Computed values

* marcasite-type osmium diphosphide: r²SCAN+rVV10 bulk modulus 228 GPa
* monoclinic Ti5V2N8 (titanium vanadium nitride) (C2/m): r²SCAN-L net moment 0.00 μB per atom
* rhombohedral dicopper antimonide (Cu2Sb) (R3m), spin-paired calculation: r²SCAN+rVV10 volume 17.6 Å³ per atom [experiment: Cu2Sb (P4/nmm): volume = 16.28 Å³/atom (diffraction)]
* rhombohedral intermetallic W7Mo (R-3m): r²SCAN+DMFT at 600 K with a fixed double counting magnetic ions' share of the states at the poorer edge of the gap by DMFT, taken as 0 if there is no gap or a wide band sets it 0.00 %
* Cd4AsPI2 (I-42m): r²SCAN+rVV10 shear modulus 12 GPa, Young's modulus 32 GPa
* monoclinic Cr2TiO6 (chromium titanium oxide) (P2_1): r²SCAN+U bulk modulus 233 GPa
* monoclinic InHfSbS5 (P2_1/m): r²SCAN+rVV10 density 5.07 g/cm³, energy above competing phases 18 meV/atom, cohesive energy 4.45 eV/atom
* trigonal TiVMoSe5 (titanium vanadium molybdenum selenide) (P-3): r²SCAN+rVV10 volume 20.9 Å³ per atom
* Ga4ZrO8 (R-3m): DFT (r2SCAN) density 5.73 g/cm³, cohesive energy 5.26 eV/atom
* Sr4PbO6 (R-3c): hybrid DFT (HSE06) volume 16.0 Å³ per atom
* tetragonal intermetallic Mg2ZrAu (P4/mmm): DFT (r2SCAN) (remark: the magnetic order is undecided) net moment 0.00 μB per atom
* trigonal Co3Mo8N12 (cobalt molybdenum nitride) (P-31m), j: 1.25, double counting: fixed, bands: r2scan, kelvin: 600: r²SCAN+DMFT at 600 K with J = 1.25 eV and a fixed double counting, paramagnetic paramagnet's gap by DMFT 0.0 eV, paramagnet's largest lasting local moment along one axis by DMFT 1.76 μB, largest instantaneous local moment along one axis by DMFT 2.04 μB
* AcNbO4 (P2/c): DFT (r2SCAN) calculated band gap 3.96 eV
* monoclinic FeSn(SeO3)2 (P2_1): r²SCAN+U+rVV10 (remark: the magnetic order is undecided) largest atomic moment 3.47 μB, magnetisation 0.00 T, lead of parallel spins over the best other order 0.0 meV per magnetic atom
* orthorhombic Zn3GaN3 (zinc gallium nitride) (P2_12_12_1): DFT (r2SCAN) density 6.30 g/cm³, energy above competing phases 44 meV/atom, cohesive energy 3.25 eV/atom
* monoclinic Gd2Zn2O5 (gadolinium zinc oxide) (C2/m): DFT (r2SCAN) energy of formation -2.74 eV per atom